rigid-ion Morse (force field) run on ordered Ge0.25Si0.75O2 (P-4), +2.4% equibiaxial strain in (001) (remark: doubtful) finished: average volume per atom = 18 Å3/atom
GGA-PBEsol run on Pb7S4Se3 (R-3m), -3% uniaxial strain along [11-20] finished: average volume per atom = 26 Å3/atom
r2SCAN+D3(BJ)-ATM run on B2 C2 Hg1 Li1 (P-3m1), P = 6 GPa finished: average volume per atom = 10 Å3/atom
PBE+D3(BJ) run on S3 Ta1 Te1 Zr1 (P3m1) finished: average volume per atom = 21 Å3/atom
PET-OMAD-S (machine-learned potential) run on ordered Ge0.5Si0.5O2 (P2_12_12), P = 8 GPa finished: average volume per atom = 8 Å3/atom
vdW-DF-cx run on Ir1 Nb1 Pt1 W5 (Pmm2) finished: average volume per atom = 16 Å3/atom
GGA-PBE run on Bi2 In3 Sb1 (P3m1) finished: average volume per atom = 39 Å3/atom
GGA-PBEsol run on CoSbS (P213), -1.6% biaxial strain in the (001) plane finished: average volume per atom = 15 Å3/atom [observed: unstrained CoSbS (Pmn21): volume = 17.15 Å³/atom (diffraction)]
MACE-MPA-0+D3(BJ) (machine-learned potential) run on Hg3 S2 Te1 (C2), C2 ordering, 27% unlike pairs finished: average volume per atom = 26 Å3/atom
PET-OMAD-S (machine-learned potential) run on Nb1 O6 Pb2 Zr1 (P4/mmm) finished: average volume per atom = 14 Å3/atom
PET-OMat-S (machine-learned potential) run on B1 Co1 Fe1 (Ima2), -0.75% equibiaxial strain in (001) finished: average volume per atom = 9 Å3/atom
AM05 run on O6 Sr2 Ti1 Zr1 (Pmm2) finished: average volume per atom = 13 Å3/atom
SevenNet-0 (machine-learned potential) run on ordered ZnSe0.8Te0.2 (I-4m2), +1% equibiaxial strain in (100) finished: average volume per atom = 25 Å3/atom
PET-MAD-S 1.6 (machine-learned potential) run on Mg10TlIn (C2), -3.6% biaxial strain in the (001) plane finished: average volume per atom = 22 Å3/atom
PET-MAD-S 1.6 (machine-learned potential) run on Cs1 F6 Hf1 Rb1 (P3m1) finished: average volume per atom = 18 Å3/atom
GGA-PBE run on ordered Ta5Ge1.5Si1.5 (Fmm2), +0.8% [100] uniaxial strain finished: average volume per atom = 17 Å3/atom